Computed values

## ordered Mg0.75Hg0.25S (Cmmm)
r²SCAN-L results
mean electron effective mass: 0.28 m_e

## scheelite-type calcium molybdate
PBEsol+U results
volume: 12.7 Å³/atom
measured: volume 12.98 Å³/atom (diffraction)

## AuPS2 (Pm)
rev-vdW-DF2 results
remark: doubtful
hole mass (harmonic mean over directions): 0.850 m_e

## In5AlN3P3 (P3m1), strained +5.4% in shear between [0001] and [1-100]
r2SCAN meta-GGA results
remark: without LO-TO splitting
highest zone-center phonon frequency: 698 cm-1

## barium lanthanum zinc silicide (BaLaZn2Si2) (C2/m)
PET-OMat-S (machine-learned potential) results
volume: 24.8 Å³/atom

## stannite-type copper cadmium tin selenide, (100)-plane biaxial strain: -1.2%
CHGNet 0.3.0 (machine-learned potential) results
remark: without LO-TO splitting
highest zone-center phonon frequency: 148 cm-1

## ordered Ga0.25Al0.75As0.5P0.25Sb0.25 (Pm)
DFT (PBEsol) results
longitudinal speed of sound in a polycrystal: 5.452 km/s
transverse speed of sound in a polycrystal: 3.084 km/s
elastic Debye temperature: 355.6 K

## Hf-Cu-Ga compound HfCuGa2 (P4/mmm)
r²SCAN+D3(BJ)-ATM results
formation energy: -0.41 eV/atom

## Li2HgSiTe4 (I-42m)
DFT (PBEsol) results
volume: 29.6 Å³/atom

## InAl5As3P3 (P3m1), -3% biaxial strain in (0001), no Poisson relaxation
r2SCAN meta-GGA results
lowest optical phonon at the zone centre (negative if imaginary): 36.98 cm⁻¹

## Ga3NP2 (Imm2), (001)-plane biaxial strain: -0.8%
HSE06 hybrid DFT results
computed smallest direct gap: 1.222 eV

## mercury lead fluoride (HgPbF6) (R-3), lattice fixed to that of HgSnF6
DD-r²SCANH results
computed band gap: 4.98 eV